Calculations on Al₃As₂Sb (space group Cm) with PBE yield a calculated largest gap near E_F of 1.063 eV and a calculated electronic gap between occupied and empty levels of 1.063 eV. With PBE+D3(BJ), we obtain for a neutral S vacancy in In3GaSe3S (space group P3m1) (32-atom cell, from the pure elements) a ΔE_f of 2.88 eV. With LDA, we obtain for a sheet of 3R-WS2 (space group R3m) (1 layer) an E_vac − E_CBM of 3.94 eV. With mBJ, we obtain for Li at the Mg position (LiMg) (7-fold site) in alpha-Mg₃Sb₂ (1-in-18 replacement) a calculated largest gap near E_F of 0.599 eV and a calculated electronic gap between occupied and empty levels of 0.000 eV. Experimentally, undoped Mg3Sb2 (P-3m1) has a band gap of 0.8 eV. With LAK, we obtain for a (112̄0)-oriented surface of ordered Mg₀.₅Cd₀.₂₅Zn₀.₂₅O (space group R3m) (7.8 Å thick layer) (remark: doubtful: it includes the strain energy of another functional's geometry) a surface energy of 1.59 J m⁻². Calculations on a 2D slab of GaSTeTl (space group R3m) (4L) with r²SCAN+SOC yield a calculated band-gap energy of 0.00 eV. With PBEsol, we obtain for B at the C position (BC) in CInNb₂ MAX phase (1-in-8 replacement) a DOS near E_F (about ±0.4 eV) of 0.423 states/eV per atom. With PBEsol, we obtain for Co3CuAg2Sn2 (space group Pmm2) a heat of formation of 0.18 eV per atom. Calculations on O₈Ti₂VW (space group Cm) with PBE+U yield a net spin moment of 0.18 μ_B/atom. With PBE, we obtain for a neutral N vacancy (site 1 of 2) in β-Si3N4 (space group P63/m) (28-atom cell) an average displacement of first-nearest-neighbor atoms away from the defect site of -0.100 angstrom and a largest displacement magnitude among host-lattice atoms of 0.202 angstrom. Calculations on the (010) surface of TiTaW2 (space group Cmm2) (4.5 Å film) with PBE yield a vacuum work function of 4.63 eV. Calculations on Pb at the In position (PbIn) in ordered In₀.₅Ga₀.₅AlO₃ (space group Cm) (1-in-4 replacement) with PBEsol yield a lattice parameter a of 12.30 angstrom, a lattice constant b of 3.042 angstrom, a unit-cell edge length c of 5.879 angstrom, a ⟨d⟩ from the doped site to its 4 NNs of 2.131 angstrom and a volumetric strain based on volume per atom of 0.428 %. With LDA, we obtain for a (110)-oriented surface of MgNi (space group Pm3̄m) (6.4 Å thick layer) a vacuum work function of 4.17 eV. Calculations on vanadium at the Ti position in ordered Hf₀.₅Ti₀.₅B₂ (space group P6/mmm) (1-in-4 replacement) with r2SCAN yield a lattice parameter a of 3.079 angstrom, a unit-cell edge length c of 6.653 angstrom, a ⟨d⟩ from the doped site to its 12 NNs of 2.368 angstrom and a volumetric strain based on volume per atom of -1.109 %. Calculations on a (110)-cut slab of Si₄TaTi (thickness ≈ 8 Å, indices referred to the ordered cell) with r2SCAN yield a vacuum work function of 4.21 eV. Calculations on MoSSe (space group P3̄m1) with HSE06@PBE yield a calculated largest gap near E_F of 1.086 eV and a calculated electronic gap between occupied and empty levels of 1.086 eV. When MoSSe (P3m1) is measured, the optical gap is 1.68 eV (film, 1 layer, photoluminescence).